InTe [Fm-3m], +1.5% shear strain between [001] and [110] / hybrid DFT (HSE06) / calculated energy gap 0.0 eV; vs expt.: unstrained InTe (tetragonal TlSe-type, I4/mcm): band gap 0.4 eV (77 K, scanning tunnelling spectroscopy)
BSi2P [I-42d] / revM11 / calculated energy gap 5.0 eV